Calculated properties

Co8Ga in I4/mmm was studied in DFT (r2SCAN), where its average volume per atom equals 11 Å³ per atom.
Ti2Ni3Ge in P63/mmc was studied in DFT (r2SCAN), where its average volume per atom equals 13 Å³ per atom.
2H-copper scandium oxide was studied in r2SCANh, where its average volume per atom equals 13 Å³ per atom. In experiments on it, the volume is 12.77 Å³/atom (50 K, diffraction).
Within DFT (r2SCAN), Al2BiSb in I-42d is found to have an average volume per atom of 31 Å³ per atom.